Calculated properties

Compound; Symmetry; Functional; Mean atomic volume [Å3/atom]; experiment
Ga₂Se₅; C2; r²SCAN; 27; -
Ti₄AgC₃; P6₃/mmc; r²SCAN; 12; -
ordered Sr₀.₇₅Ca₀.₂₅TiO₃; Pm; r²SCAN; 12; -
Sr₃PN; Pm3̄m; r²SCAN; 26; -
Sr₂ZnTeO₆; P2₁/c; r²SCAN; 13; -
Sr₃Ni₂Cu₄P₆; I4/mmm; r²SCAN; 17; -
Mn4As3; C2/m; r²SCAN; 17; -
Fe₇Al; I4/mmm; r²SCAN; 12; -
YHf₂N₃; P3̄m1; r²SCAN; 12; -
Zr₂NiP; P2₁/m; r²SCAN; 17; -
MgAl; P4/mmm; r²SCAN; 19; -
ScSbS₃; Pnma; r²SCAN+rVV10; 23; -
La₅Sb₃; P6₃/mcm; r²SCAN; 33; -
Ca₄N₂ClF; R3̄m; r²SCAN; 17; -
Fe₃C; P6₃22; r²SCAN; 10; Fe3C (Pnma): volume = 9.70 Å³/atom (320 K, diffraction)
Ba₈Mn₈O₂₃; Cm; r²SCAN+U; 14; -
LiPtAl₂; Fm3̄m; r²SCAN; 14; volume = 13.44 Å³/atom (diffraction)
ScInS3; I41/amd; r²SCANh; 23; -
CaGe₂O₅; P1̄; r²SCAN; 11; volume = 11.35 Å³/atom (diffraction)
Mn₂TiO₆; P3̄1m; r²SCAN; 9; -
Nb₂SiC; P6₃/mmc; r²SCAN; 14; -
LaCdAl; C2/m; r²SCAN; 26; -
Ce₂Ni₅Ga₅; Pmmm; r²SCAN; 15; -
BaMg₂Cl₆; P3̄1m; r²SCAN; 27; -